We ran HSE06@PBE on a (0 1 0)-oriented surface of monoclinic In2GaAlP4 (space group Cm, #8) (film thickness 10.0 Å) and found that its theoretical band gap is 2.08 eV. Measurements on bulk Al0.25Ga0.25In0.5P (alloy, F-43m) find a band gap of 2.25 eV (disordered alloy, at direct-indirect crossover composition).
We ran HSE06@PBE on ilmenite sodium bismuthate(V) and found that its theoretical widest gap near the Fermi level is 2.409 eV and its theoretical gap between filled and empty levels is 2.409 eV. Experimentally, NaBiO3 (R-3) has a band gap of 2.53 eV.
When hexagonal CsNiCl3 (cesium nickel trichloride) (space group P6_3/mmc, #194) is calculated with DFT (LDA) (remark: doubtful: it includes the strain energy of another functional's geometry), the energy of formation is -1.37 eV per atom.
When orthorhombic Ag2O3 (disilver trioxide) (space group Fdd2, #43) is calculated with SevenNet-l3i5 (machine-learned potential), the volume is 13.3 Å³ per atom. As measured, it has a volume of 12.36 Å³/atom (diffraction).
We ran DFT-PBEsol on a thin film exposing the (110) face of NaI (sodium iodide) (roughly 11 Å in thickness, outermost Na sites occupied by Ag) and found that its mean distance to the nearest neighbour is 2.979 Å, its height between the outermost atoms is 8.941 Å and its distance from a replaced site to the nearest atom of the rest of the film is 2.787 Å.
We ran rev-vdW-DF2 on a two-dimensional crystal of monoclinic Pt3SSe5 (space group Cm, #8) (1-layer) (remark: doubtful) and found that its ionization potential is 5.97 eV.
We ran DFT-PBEsol on a thin film exposing the (0001) face of CoNi2 (roughly 12 Å in thickness, a {111} face of the cubic parent, outermost nickel substituted with ruthenium) and found that its work function is 5.31 eV.
When a carbon-on-boron substitution in tetragonal Nb3B2 (space group P4/mbm, #127) (1 of 12 replaced) is calculated with MACE-MPA-0 (machine-learned potential), the substitution energy is 1.27 eV.
When the (11-20) surface of Li5NCl2 (space group R-3m) (3.6 Å film) is calculated with DFT-HSE06, the electron affinity is 1.71 eV.
We ran DFT-PBE on the (110) surface of K2MgMnF6 (space group C2/m) (6.2 Å film) and found that its electron affinity is 1.69 eV.
We ran GLLB-SC on a (1 0 0)-oriented surface of orthorhombic Si3GeSn2 (space group Imm2, #44) (H-capped slab of thickness 6.2 Å) and found that its theoretical band gap is 1.66 eV.
We ran DFT-PBEsol on the (100) surface of Ag2CuIn (space group I-4m2) (4.0 Å film) and found that its mean distance to the nearest neighbour is 2.692 Å, its distance between the film's outermost nuclei is 2.325 Å and its shortest distance between two atoms is 2.652 Å.
When a (0001)-oriented surface of alpha-quartz silicon dioxide (space group P3_221, #154) (film thickness 16.3 Å) is calculated with DFT (LDA), the ionization potential is 8.65 eV. Experiment gives SiO2 (amorphous) an ionisation energy of 9.4 eV.
When the (11-20) surface of HgGeSb2 (space group R3m) (9.0 Å film) is calculated with DFT-r2SCAN (remark: doubtful: it includes the strain energy of another functional's geometry), the surface energy is 0.29 J/m².
We ran PET-OMat-S (machine-learned potential) on monoclinic Ta3Ge5Si (space group C2, #5) and found that its energy of formation is -0.26 eV per atom.
When Cd2GeSiO6 (space group P21/c) is calculated with DFT-r2SCAN, the volume is 9.8 Å³ per atom.